According to PBE, MoSi2-type Hf₂Cu (0 0 1) [I4/mmm, #139] (16.8 Å thick film) has a density of states N(E) averaged over approximately EF ± 0.2 eV of 1.413 states/eV per atom.

At the PBEsol level, Sr₂TiSnO₆ (1 0 0) [I4/m, #87] (5.6 Å thick film) shows an electron affinity χ of 2.44 eV.

At the LDA level, TiVO₄ (1 0 0) [I4̄m2, #119] (7.5 Å thick film) shows a net magnetization of 0.13 Bohr magnetons per atom.

At the PBE level, the (110) surface of NiCuAl [Imm2] (10.5 Å film) shows an E_surf of 1.36 J/m2.

At the PBEsol level, neutral Be on the Ni site (BeNi) in BeNi [P4/mmm, #123] (-0.8% biaxial strain in the (001) plane, 32-atom supercell) shows a density of states N(E) averaged over approximately EF ± 0.4 eV of 0.399 states/eV per atom.

According to PBEsol, Fe₂NiB₃ [Cmcm, #63] has an E_f of -0.41 eV per atom.

According to MACE-MPA-0 (machine-learned potential), CsCl-type cobalt monosilicide has a volume of 10.4 Å³/atom.

At the PBEsol level, Al₆As₅P [Cm, #8] shows an average distance between P and its 4 nearest neighbours of 2.386 angstrom and an average distance between As and its 4 nearest neighbours of 2.456 angstrom.

At the PBE level, bismuth niobate (0 1 0) [P2/c, #13] (11.5 Å thick film) shows an E_surf of 0.37 J/m2.

At the PBEsol level, Hf₄N₃ [R3m, #160] (remark: doubtful: the average over energy may be far from the value at the Fermi level itself, and can even change the other way) shows a density of states N(E) averaged over approximately EF ± 0.4 eV of 0.420 states/eV per atom.

According to RPBE, the (100) surface of ZrSiO4 [I-4m2] (3.7 Å film) (remark: doubtful: it includes the strain energy of another functional's geometry) has an E_surf of 0.43 J/m2.

According to HSE06@PBE, a sheet of In2SeS [Cm] (2 layers) (remark: doubtful) has an electron affinity χ of 4.34 eV.

According to LDA, alpha-molybdenum disilicide (0 0 1) [I4/mmm, #139] (7.8 Å thick film) has a mean NN distance of 2.508 angstrom, a distance between the top and bottom atomic planes of the slab of 6.229 angstrom and a minimum nearest-neighbour distance of 2.491 angstrom.

At the HSE06 level, the (11-20) surface of InAlSbBi [R3m] (4.6 Å film) shows an IP of 5.10 eV.

According to HSE06@PBE, wurtzite zinc oxide (101̄0) [P6₃mc, #186] (8.4 Å thick film) has an electron affinity χ of 4.65 eV. When the (10-10) surface of ZnO (P63mc) is measured, the electron affinity is 4.6 eV ((10-10) face).

At the PET-OMat-S (machine-learned potential) level, D022 tantalum trialuminide (1 0 0) (7.7 Å thick film) shows an E_surf of 1.94 J/m2.

At the rev-vdW-DF2 level, a sheet of SnGe3SSe3 [R3m] (2 layers) (remark: doubtful) shows a work function φ of 5.64 eV.

At the LDA level, Hg₂AsI (112̄0) [R3m, #160] (6.7 Å thick film) shows an IP of 5.64 eV.

According to PET-MAD-S 1.6 (machine-learned potential), Sn₂Ge₃S₂Te₃ [Cm, #8] has a volume of 27.3 Å³/atom.

According to HSE06@PBE, YTaO4 [P21/c] has a calculated band gap Eg of 4.65 eV. Measurements on YTaO4 (phase not stated) find an optical gap of 5.1 eV (absorbance spectrum).

At the PBE level, VPtNi (0 1 0) [Imm2, #44] (3.7 Å thick film) shows an E_surf of 2.66 J/m2.

According to PBEsol, a thin film exposing the (001) face of indium (roughly 7 Å in thickness, outermost In sites occupied by Al) (remark: doubtful) has a density of states N(E) averaged over approximately EF ± 0.2 eV of 0.683 states/eV per atom.

According to r2SCAN, a neutral vacancy on the Si sublattice (VSi) (site 2 of 10) in SnGeSi₁₀ [Cm, #8] (36-site supercell, all Δμ = 0 relative to the elemental phases) has an energy of formation of 1.94 eV.

According to LDA, HZO (0 1 0) [P2₁/m, #11] (3.6 Å thick film) has an electron affinity χ of 2.90 eV.